Calculated properties

monoclinic GeSiO4 (C2), +1.2% uniaxial strain along [100] | HSE06@PBE | computed VBM–CBM gap 5.67 eV
delafossite CuInO2 (R-3m), -1.6% biaxial strain in the (11-20) plane | DFT-PBEsol | strain energy Es 6.290 meV per atom | average in-plane stress (σxx + σyy)/2 (tensile > 0) -4.384 GPa
cubic AuSiAs (F-43m), on the lattice of NiSiAs | DFT-PBEsol (remark: doubtful) | density of states N(E) averaged over approximately EF ± 0.2 eV 0.132 states/eV per atom
Ca2Hg3Ge (R-3m), +1% uniaxial strain along [11-20] | DFT-PBE | length of lattice vector a 5.880 angstrom | c-axis lattice parameter 15.12 angstrom | ρ 8.243 g/cm³ | mean nearest-neighbour distance 3.117 angstrom | minimum first-shell coordination distance d_min of Ge 3.040 angstrom | d_max from Ge to its first coordination shell 3.042 angstrom
hexagonal NbMoN2I2 (P-6m2) | DFT (LDA) (remark: doubtful: it includes the strain energy of another functional's geometry) | ΔEf -0.09 eV per atom
trigonal InB3N2P2 (P3m1) | rev-vdW-DF2 | computed VBM–CBM gap 0.00 eV
tetragonal YCd4BiO4 (P4/mmm) | DFT-PBE | ρ 7.092 g/cm³ | mean nearest-neighbour distance 2.346 angstrom | length of lattice vector a 4.760 angstrom | c-axis lattice parameter 8.387 angstrom | average distance from the Bi site to its 8 nearest neighbors 3.047 angstrom
orthorhombic PtAg2H2 (Immm), +0.75% uniaxial strain along [010] | DFT-PBEsol | density of states N(E) averaged over approximately EF ± 0.2 eV 0.155 states/eV per atom | strain energy Es 0.056 meV per atom | uniaxial stress (tension positive) 0.206 GPa
orthorhombic TiCuAl4 (Amm2), +1% biaxial strain in the (001) plane | CHGNet 0.3.0 (machine-learned potential) | cell volume per atom 15.1 Å^3/atom
GeHf2N4 (Pm) | HSE06@PBE | computed minimum direct energy gap 2.470 eV
orthorhombic Cu2WS2Se2 (Fmm2) | MACE-MPA-0+D3(BJ) (machine-learned potential) | cell volume per atom 22.1 Å^3/atom
cubic In3GaP4 (P-43m) | DFT-PBEsol | computed minimum direct energy gap 0.520 eV [experiment: In0.75Ga0.25P (P63mc): band gap = 1.6 eV (nanostructure, 10 K, photoluminescence assigned to band-to-band emission)]